Task: estimate the DFT (LDA) result for ZrGa2-type TiAl₂ ([010] axis strained uniaxially by +2%).
Answer: density of states within about 0.2 eV of the Fermi level 0.441 states/eV per atom, energy relative to the unstrained cell 3.476 meV/atom and uniaxial stress, positive in tension 3.879 GPa

Q: What does DFT-r2SCAN give for BaSrHfTiO₆ (space group #8) ([001] axis strained uniaxially by +2%)?
A: The lattice constant a is 9.939 Å, the lattice constant b is 5.688 Å, the lattice constant c is 5.834 Å, the density is 6.805 g/cm³, the mean distance to the nearest neighbour is 2.154 Å and the shortest distance from Ba to its first shell of neighbours is 2.826 Å.

Task: estimate the DFT-PBE result for IrInAs (space group #216).
Answer: density of states within about 0.2 eV of the Fermi level 0.511 states/eV per atom and mean Fermi velocity 5.960 10⁵ m/s

Q: What does DFT-PBEsol give for Ta2VN3 (space group P-6)?
A: The energy of formation is -1.22 eV/atom.

Q: What does PET-OMAD-S (machine-learned potential) give for YInN2 (space group P21/m)?
A: The transverse speed of sound in a polycrystal is 3.681 km/s and the elastic Debye temperature is 511.4 K.

Task: estimate the DFT-PBEsol result for MgTiO3 (space group P4mm) (remark: without LO-TO splitting).
Answer: top optical phonon 809 cm-1
Experiment gives MgTiO3 (R-3) a highest zone-centre phonon of 714 cm⁻¹ (powder, 293 K, Raman spectroscopy).

Task: estimate the DFT-HSE06 result for tetragonal BTO (space group #99) (-2.4% (110) biaxial strain).
Answer: calculated smallest direct gap 3.579 eV
In the lab, unstrained BaTiO3 (P4mm) shows a smallest direct gap of 3.05 eV (298 K, optical absorption).

Task: estimate the PBE+D3(BJ) result for GeSSe (space group #156).
Answer: shear modulus (Hill average) 22.70 GPa, Young's modulus (Hill average) 57.12 GPa, elastic constant C11 129.3 GPa, elastic constant C12 42.96 GPa, elastic constant C13 14.96 GPa and elastic constant C33 34.04 GPa

Q: What does HSE06@PBE give for GeSi₂N₄ (space group #9) (-2% (001) biaxial strain)?
A: The calculated smallest direct gap is 5.030 eV.

Q: What does DFT (LDA) give for vanadium disulfide (space group #164)?
A: The density of states within about 0.2 eV of the Fermi level is 0.694 states/eV per atom and the mean Fermi velocity is 3.395 10⁵ m/s.

Q: What does DFT-PBEsol give for MgZnO₂ (space group #160) (-2.25% equibiaxial strain in (10-10), other strain components zero)?
A: The mean distance to the nearest neighbour is 1.940 Å, the shortest distance from Mg to its first shell of neighbours is 1.935 Å and the longest distance from Mg to its first shell of neighbours is 1.944 Å.

Q: What does DFT (LDA) give for MgBe₂P₂ (space group #164) ([11-20] axis strained uniaxially by -0.8%)?
A: The mean transverse strain is 0.151 %.

Task: estimate the DFT (LDA) result for 2H-molybdenum ditelluride (space group #194) ([11-20] axis strained uniaxially by +0.5%).
Answer: volume 24.5 Å³/atom
Measurements on unstrained MoTe2 (P63/mmc) find a volume of 24.96 Å³/atom (diffraction).

Task: estimate the revPBE result for vacancy-ordered double perovskite cesium hexaiodostannate.
Answer: calculated smallest direct gap 0.630 eV

Q: What does MACE-MPA-0+D3(BJ) (machine-learned potential) give for MgPbZnS₃ (space group #44)?
A: The volume is 19.9 Å³/atom.

Q: What does DFT-PBE give for Al4Ta3C6 (space group R-3m)?
A: The calculated band gap is 0.00 eV.